DFT results

| Formula | Space group | System | Method | Average volume per atom [Å³/atom] | lab value |
|---|---|---|---|---|---|
| cubic krypton | Fm-3m, no. 225 | - | PBEsol+D3(BJ) | 46 | - |
| tetragonal HfTiC | P4/nmm, no. 129 | - | r²SCAN | 13 | - |
| rhombohedral MgIrZn2O6 | R3, no. 146 | at 5 GPa | r²SCAN | 10 | - |
| orthorhombic Sc5Sb4S | Immm, no. 71 | - | GGA-PBEsol | 23 | - |
| rhombohedral Sc8Ge4P | R-3m, no. 166 | at 5 GPa | GGA-PBEsol | 20 | - |
| tetragonal Zr2Ir3CuSi4 | P-4m2, no. 115 | +1% biaxial strain in the (001) plane | GGA-PBEsol | 15 | - |
| triclinic C18H12P4 | P-1, no. 2 | at 3 GPa | HSE06+D3 | 11 | - |
| CuPbF6 | P-31c | - | r²SCAN | 14 | - |
| tetragonal LiIn2AsS2 | I-4m2, no. 119 | - | mBEEF | 25 | - |
| rhombohedral RbPrSe2 | R-3m, no. 166 | at 0.5 GPa | CHGNet 0.3.0 (machine-learned potential) | 33 | RbPrSe2 (R-3m) at ambient pressure: volume 32.34 Å³/atom (153 K, diffraction) |
| PbSrSTe | R3m | - | GGA-PBEsol | 30 | - |
| tetragonal AuAg8 | I4/mmm, no. 139 | - | PET-MAD-S 1.6 (machine-learned potential) | 17 | - |
| Cd3PCl3 | Pm | - | r2SCAN+D4 | 28 | Cd3PCl3 (P-3m1): volume 25.71 Å³/atom (diffraction) |
| cubic HfCrRuAl | F-43m, no. 216 | +1.6% biaxial strain in the (111) plane | GGA-PBEsol | 15 | - |
| Nb6AlSn | Pm-3 | - | PET-MAD-S 1.6 (machine-learned potential) | 18 | - |
| hexagonal VCo3 | P6_3/mmc, no. 194 | -1.5% biaxial strain in the (0001) plane | r²SCAN | 10 | unstrained VCo3 (P6/mmm): volume 11.21 Å³/atom (diffraction) |
| Cu2ZnTiTe4 | Aem2 | - | GGA-PBEsol | 27 | - |
| hexagonal Ta6PtAl2 | P-62m, no. 189 | - | GGA-PBEsol | 17 | - |
| monoclinic C7H8Se | P2_1, no. 4 | at 2 GPa | SCAN+rVV10 | 9 | - |
| rhombohedral Cd5Zn2Se3Te4 | R3m, no. 160 | - | PET-OMAD-S (machine-learned potential) | 30 | - |
| ZnPb2Sn2Te5 | R3m | - | GGA-PBEsol | 30 | - |
| tetragonal Cs2TlGaCl6 | P4/mmm, no. 123 | - | PET-OMAD-S (machine-learned potential) | 30 | - |
| rhombohedral HfSTe | R-3m, no. 166 | at 4 GPa | r2SCAN+rVV10 | 24 | - |
| cubic NaAu3GeTe4 | P-43m, no. 215 | - | GGA-PBEsol | 30 | - |